Crystal; Space group; Case; Theory; Remark; Calculated energy band gap [eV]; observed
WO3; P4/nmm; -1.5% biaxial strain in the (110) plane; LDA; -; 0.5; unstrained WO3 (phase not stated): band gap 2.6 eV (direct)
hexagonal rubidium iron chloride RbFeCl₃; P6₃/mmc; +2% isotropic strain within the (0001) plane; HSEsol; -; 2.8; -
AgIn; C2/m; +3% biaxial strain in the (001) plane, other dimensions held; r²SCAN; -; 0.0; -
cubic TiNbMo₂ intermetallic; Fm3̄m; -; PBE; -; 0.0; -
cubic BaTiO3; Pm-3m; -; HSE06; -; 3.0; band gap 3.41 eV (thermal gap from high-temperature equilibrium conductivity (above 600 C), conductivity minimum vs PO2)
trigonal ordered Si₀.₅Ge₀.₅; P3m1; -; HSE06; -; 1.0; Si0.5Ge0.5 (alloy, amorphous): optical gap 1.45 eV (film, hydrogenated a-Si,Ge:H, about 50 at.% Ge, glow discharge, Tauc plot)
w-InN; -; -1% isotropic strain within the (101̄0) plane; PBE; -; 0.0; unstrained InN (P63mc): band gap 0.71 eV (10 K)
TlSnF3; Pm-3m; at 1.5 GPa; PBEsol; doubtful: the gap is so narrow that the bands may be crossed or inverted; 0.1; -
trigonal In₄TeSe₂S; P3m1; -; PBEsol+D3(BJ); -; 0.3; -
ScZn3B; Pm-3m; -; r²SCAN; -; 0.0; -
rutile TiO2; P42/mnm; -; GW (G0W0@PBE); -; 3.0; band gap 3.02 eV (rutile, indirect)
rhombohedral MgHgAsBr; R3m; -; PBEsol; -; 0.0; -
Cu2AuAl; Fm-3m; -; PBEsol; -; 0.0; -
monoclinic RbKH₄N₂; Pm; -0.75% strain applied along the [100] axis; r²SCAN; -; 2.6; -
orthorhombic Lu₂Ga₂P₂SbAs; Pmm2; -; PBE; -; 0.0; -
cubic HfSiO₄; F4̄3m; -2.4% biaxial strain in (001), no Poisson relaxation; PBEsol; -; 5.3; unstrained HfSiO4 (amorphous): band gap 6.0 eV
SnSSe; P3m1; on the lattice of ZrSSe; GW (G0W0@PBEsol); -; 1.2; SnSSe (alloy, P-3m1): band gap 1.59 eV (nanostructure, diffuse reflectance)
tetragonal lanthanum yttrium lutetium oxide LaYLu₂O₆; P4/mmm; at p = 1.5 GPa; PBE0@PBE; -; 4.8; -
MgO; Fm-3m; +2.4% biaxial strain in the (001) plane, other dimensions held; GW (G0W0@PBE); -; 6.6; unstrained MgO (Fm-3m): band gap 7.7 eV (direct, optical)
orthorhombic AuAg₉In₂ intermetallic; Cmmm; uniaxial strain ∥ [100]: +1.6%, transverse dimensions constant; PBEsol; -; 0.0; -
cubic cesium barium iodide CsBaI₃; Pm3̄m; at the lattice parameters of CsPbI₃; PBE; -; 3.7; -
thortveitite-type Mg₂As₂O₇; C2/m; uniaxial strain ∥ [100]: +1.6%, transverse dimensions constant; HSE06@PBE; -; 5.1; -
tetragonal thallium sodium chloride TlNaCl₂; P4/mmm; -; r²SCAN; -; 3.3; -
tetragonal hafnium zirconium titanium oxide Hf₂ZrTiO₈; P4̄m2; -; PBE; -; 2.4; -
FeB-type TiSi; Pnma; +0.75% isotropic strain within the (001) plane; optB88-vdW; -; 0.0; unstrained TiSi (Pnma): band gap 0 eV (metallic, no gap)
monoclinic tin magnesium oxide SnMgO₂; Cm; -; HSE06@PBE; -; 3.3; -
Ca2NH; P-3m1; -; HSE06@PBE; -; 2.7; -
PbGeSi14; P-4m2; -; vdW-DF; -; 0.2; -
tetragonal SnCO₄; I4̄; -; PBE+D3; -; 2.6; -
PtCo3SiS2; R-3m; at 5 GPa; RPBE; -; 0.0; -
cubic B₄SbP₃; P4̄3m; +3% biaxial strain in (110), no Poisson relaxation; HSE06@PBE; -; 1.4; -
rhombohedral sodium bismuth fluoride NaBiF₄; R3̄m; -; HSE06@PBE; -; 6.0; -